Simulation summary

compound, space group, case, measured, theory, remark, result
BiPb2TaO6, Pmm2, -, -, HSE, -, calculated E_g 2.32 eV
ordered HgSe0.8Te0.2, I-4m2, -, -, PET-OMAD-S (machine-learned potential), -, G_H 12.39 GPa; Young's modulus E in the Hill approximation 34.18 GPa; c11 70.29 GPa; c12 29.54 GPa; c13 42.89 GPa; c33 54.83 GPa
MnS, R-3m, -, -, r²SCAN, -, calculated E_g 1.69 eV
CoPdCu, P-3m1, +1.5% biaxial strain in the (0001) plane, -, GGA-PBEsol, -, magnetic moment 0.67 Bohr magnetons per atom
I-AuBr, I41/amd, -, -, PBE+D3(BJ), -, harmonic mean of the directional hole effective masses 0.418 m_0
CaSnO3, R-3, under 3 GPa pressure, CaSnO3 (R-3) at ambient pressure: volume 13.29 Å³/atom (diffraction), rigid-ion Morse (force field), -, cell volume per atom 13.1 A^3/atom
ordered Sc0.5In0.5N, R-3m, "biaxial ε_∥ = -3.6%, (0001) plane", -, LDA, without LO-TO splitting, top zone-centre optical mode 639 cm-1
SiO2, Fd-3m, -, volume 15.04 Å³/atom (diffraction), Vashishta (force field), -, cell volume per atom 17.3 A^3/atom
MnTl2V2O8, P4bm, -, -, PBE+U, -, a-axis length 8.975 Å; lattice parameter c 5.728 Å
AlW3, Fm-3m, -, -, LDA, -, total density of states (TDOS) at E_F 0.845 states/eV per atom
InBNAs, Cm, -, -, rev-vdW-DF2, doubtful: it includes the strain energy of another functional's geometry, enthalpy of formation 0.37 eV/atom
YSc2Ga2N5, Imm2, +1.6% uniaxial strain parallel to [001], -, PET-OMAD-S+D3(BJ) (machine-learned potential), -, cell volume per atom 11.1 A^3/atom